## orthorhombic VOCl (Pmmn), under +1.5% of biaxial strain in the (001) plane
B3LYP+D3(BJ)-ATM results
calculated largest gap near E_F: 2.619 eV
calculated occupied-unoccupied gap: 2.619 eV
highest spin moment of any atom: 1.544 Bohr magnetons
lab value: VOCl (Pmmn): ordered moment 1.3 μB (for V, roughly, at 2 K, by neutron diffraction, on a powder); unstrained VOCl (Pmmn): band gap 2.0 eV

## rhombohedral ordered PbS0.5Se0.5 (R-3m), neutral Se on the Pb site, 28-atom cell, from the pure elements
PET-OMat-S (machine-learned potential) results
E_f: 2.23 eV

## orthorhombic ordered W0.5Mo0.5N (Pmm2), neutral H interstitial defect, 32-atom cell
DFT (PBE) results
maximum host-atom displacement: 0.181 angstrom

## hexagonal ScAgGe (10-10) surface (P-62m), 3.9 Å film
DFT (PBE) results
calculated band gap: 0.00 eV

## rhombohedral InTe (R3m), ultrathin sheet, 2 layers
PBE+D3(BJ) results
mean nearest-neighbour distance: 2.825 angstrom
geometric thickness (center to center of the outermost atoms): 14.31 angstrom
mean interlayer d-spacing: 8.709 angstrom

## tetragonal ZrSiO4 (I41/amd), Cl replacing O, 1 in 24
DFT (PBE) results
remark: doubtful
total spin moment per cell: 0.998 Bohr magnetons

## orthorhombic ordered Hf0.75Zr0.25O2 (Amm2), Nb replacing Hf (site 1 of 2), 1 in 6
r2SCAN meta-GGA results
remark: doubtful
highest spin moment of any atom: 0.468 Bohr magnetons

## tetragonal ordered ZnInSe1.5S0.5 (P4/mmm)
PET-OMat-S (machine-learned potential) results
remark: doubtful: the cell and its end members may not have kept one structure
mixing energy relative to In4Se3S and Zn4Se3S in the Pm-3m structure: 7.604 meV per atom

## orthorhombic SnW3O8 (Immm)
DFT (PBEsol) results
remark: doubtful: the cell and its end members may not have kept one structure
mixing energy relative to SnO2 and WO2 in the P42/mnm structure: 101.8 meV per atom

## monoclinic ordered PbBiFeZr0.5Ti0.5O6 (C2)
DFT (PBEsol) results
remark: not the ground state; doubtful: the cell and its end members may not have kept one structure
mixing energy relative to PbBiFeTiO6 and PbBiFeZrO6 in the Imm2 structure: -0.951 meV per atom

## InAs, neutral As on the In site, 32-atom cell
HSE03 results
calculated largest gap near E_F: 0.492 eV
calculated occupied-unoccupied gap: 0.492 eV
lab value: undoped InAs (sphalerite, F-43m): band gap 0.36 eV (at Γ)

## orthorhombic TiAl2 (Cmmm)
PET-OMAD-S (machine-learned potential) results
ΔE_f: -0.44 eV per atom

## trigonal Cu2AsBr (11-20) surface (P3m1), 5.3 Å film
PET-OMAD-S (machine-learned potential) results
surface formation energy: 0.04 J m⁻²

## rhombohedral Ti8C5 (R-3m), neutral C vacancy defect (site 1 of 3), 26-atom cell, Ti-rich
DFT (PBE) results
E_f: 0.76 eV

## HfZr3N4 (P-1)
DFT (PBEsol) results
lattice parameter along the a axis: 3.203 angstrom
b-axis length: 7.186 angstrom
unit-cell parameter c: 8.498 angstrom

## SnSi3Ge4 (Pmm2), As substituting for Ge (next to 2 Si and 2 Sn), 25% As
r2SCAN meta-GGA results
lattice parameter along the a axis: 3.975 angstrom
b-axis length: 8.281 angstrom
unit-cell parameter c: 5.631 angstrom
doped-site bond distance d_avg, averaged over the 4 nearest neighbours: 2.572 angstrom
relative variation of the volume per atom: 1.052 %

## orthorhombic ordered Ta0.5Nb0.5Sb (010) surface (Imm2), 9.3 Å film
DFT (PBE) results
remark: doubtful: it includes the strain energy of another functional's geometry
surface formation energy: 1.63 J m⁻²

## monoclinic ordered W0.5Mo0.5Te2 (P21/m), P replacing Te (site 4 of 4), 3.12% P
r2SCAN+D3(BJ) results
electronic density of states near the Fermi level (within about 0.4 eV): 0.282 states/eV per atom

## tetragonal CoAl2 (001) surface (I4/mmm), 8.3 Å film
DFT (PBE) results
electronic density of states near the Fermi level (within about 0.2 eV): 1.094 states/eV per atom

## orthorhombic Fe2CoNi (Pmmm), Pt replacing Co, 12.5% Pt
DFT (PBE) results
electronic density of states near the Fermi level (within about 0.4 eV): 1.026 states/eV per atom
near-E_F spin polarization: -49.37 %
total spin moment per cell: 58.01 Bohr magnetons
highest spin moment of any atom: 2.639 Bohr magnetons

## orthorhombic ordered W0.5Mo0.5 (010) surface (Imma), 4.4 Å film
DFT-LDA results
work function φ: 4.46 eV

## InSb (110) surface, 18.8 Å film
PW91 results
conduction band minimum below the vacuum level: 4.11 eV
lab value: electron affinity 4.59 eV (single crystal, (110) face, photoelectric threshold minus gap)

## rhombohedral Sb2Te3 (R-3m), ultrathin sheet, 3 layers
r2SCAN+rVV10 results
conduction band minimum below the vacuum level: 4.28 eV

## orthorhombic ZrO2 (100) surface (Pca21), 5.3 Å film
r2SCAN meta-GGA results
calculated band gap: 4.23 eV
lab value: bulk ZrO2 (phase not stated): band gap 5.8 eV

## C49 HfSi2 (Cmcm), (001) surface, 3.6 Å film
MACE-MPA-0 (machine-learned potential) results
surface formation energy: 1.64 J m⁻²

## trigonal InAl2 (10-10) surface (P-3m1), 10.6 Å film
DFT (PBE) results
surface formation energy: 0.36 J m⁻²

## tetragonal Na2BrF (P4/mmm)
DFT (PBE) results
G_VRH: 14.92 GPa
Young's modulus E in the Hill approximation: 37.30 GPa
mixing energy relative to NaF and NaBr in the Fm-3m structure: 194.3 meV per atom
ν_VRH: 0.250
longitudinal wave velocity of the polycrystalline aggregate: 4.002 km/s
v_t (polycrystal): 2.309 km/s

## 3C-SiC (110) surface, 6.1 Å film, hydrogen-capped
DFT (PBE) results
conduction band minimum below the vacuum level: 2.70 eV

## Ga2O3, slab model of the (100) surface, about 12 Å thick, with In for the outermost Ga
PBEsol+D3(BJ) results
ionisation energy: 6.74 eV

## C1b MnPtSb
r2SCAN meta-GGA results
electronic density of states near the Fermi level (within about 0.4 eV): 0.313 states/eV per atom
near-E_F spin polarization: 47.25 %
highest spin moment of any atom: 4.125 Bohr magnetons
lab value: ordered moment 4.02 μB (half-Heusler, for Mn, spin moment only, XMCD sum rules)

## rhombohedral GdYAl2O6 (R32)
r2SCAN+rVV10 results
remark: doubtful: it includes the strain energy of another functional's geometry
mixing energy relative to YAlO3 and GdAlO3 in the R-3c structure: 1.018 meV per atom

## cubic EuTe (Fm-3m)
DFT-LDA results
magnetic moment per atom: 3.47 μ_B/atom